Calculated properties

Q: What does HSE06 give for the (001) face of Sn2Se3 (Pnma) (slab thickness = 7.1 Å)?
A: The calculated smallest direct gap is 1.430 eV.

Task: estimate the TASK result for a nanosheet of WSSe (Pmma) (4L).
Answer: calculated smallest direct gap 1.749 eV
As measured, WSSe (alloy, P63/mmc) has an optical gap of 1.77 eV (1 layer, micro-photoluminescence peak).